DFT results

Formula & Symmetry & Case & Method & Remark & Result & experiment \\
\hline
CaGeO$_{8}$Se$_{2}$ & R$\bar{3}$m & on the lattice of CaGeS2O8 & DFT (r2SCAN) & - & electron band mass 0.45 m_e & - \\
Co$_{2}$NiTa & I$\bar{4}$m2 & +3% shear strain between [100] and [001] & SOGGA & - & electronic density of states near the Fermi level (within about 0.2 eV) 0.859 states/eV per atom; avg. Fermi velocity v$_{F}$ 2.259 10⁵ m/s; near-E$_{F}$ spin polarization -50.18 %; highest spin moment of any atom 0.959 Bohr magnetons & - \\
MgY3Sn2 & P4/mmm & on the lattice of MgY3Ga2 & hybrid DFT (HSE06) & - & electronic density of states near the Fermi level (within about 0.2 eV) 0.413 states/eV per atom; second-order elastic constant C$_{11}$ 74.76 GPa; second-order elastic constant C$_{12}$ 98.61 GPa; second-order elastic constant C$_{13}$ 73.94 GPa; second-order elastic constant C$_{33}$ 112.7 GPa; second-order elastic constant C$_{44}$ 21.21 GPa & - \\
Ir3Rh3Pt2Al8 & Fmm2 & Fmm2 order with 43% unlike pairs & hybrid DFT (HSE06) & doubtful: it includes the strain energy of another functional's geometry & configurational energy relative to the ordered Fmm2 structure containing 57% unlike pairs -1.995 meV/atom & - \\
Au$_{2}$Pb & Fm$\bar{3}$m & - & BLYP & - & formation energy per atom 0.19 eV atom⁻¹ & Au2Pb (Fd-3m): formation enthalpy -9.29 kJ/mol, or -0.0321 eV per atom (at 298 K, by solution calorimetry in liquid lead) \\
HfSeTaTe$_{3}$ & Pm & -1% biaxial strain in the (001) plane & rVV10 & - & average volume per atom 27.9 Å³ per atom & - \\
Cs2SF2Br4 & I4/mmm & - & hybrid DFT (HSE06) & - & computed lowest direct bandgap 2.646 eV; hole conductivity effective mass (directional harmonic mean) 1.482 m_e & - \\
sulfur & P2$_{1}$/c & at 8 GPa & AK13 & - & hole conductivity effective mass (directional harmonic mean) 1.256 m_e & - \\
Ca$_{2}$Mg$_{5}$Si$_{3}$ & P4mm & - & DFT (PBEsol) & - & electronic density of states near the Fermi level (within about 0.2 eV) 0.291 states/eV per atom & - \\
WNi3 & P63/mmc & +3.6% biaxial strain in the (11-20) plane & DFT (LDA) & - & reflectance at 589 nm 66.44 %; refractive index at 589 nm 4.579; extinction coefficient at 589 nm 4.843; refractive index at 193 nm 1.035; extinction coefficient at 193 nm 2.059 & - \\
AlFe$_{3}$Ti$_{2}$ & P4/mmm & +3% uniaxial strain along [001], other dimensions held & DFT (r2SCAN) & - & average nearest-neighbour interatomic distance 2.528 Å; shortest Al nearest-neighbour distance 2.544 Å; longest Al–X distance (X = first-shell neighbor) 2.932 Å & - \\
Ba2Nb5O9 & P4/mmm & +1% biaxial strain in the (001) plane & DFT (r2SCAN) & - & lattice strain Δd/d$_{0}$ of the (001) planes -0.635 % & - \\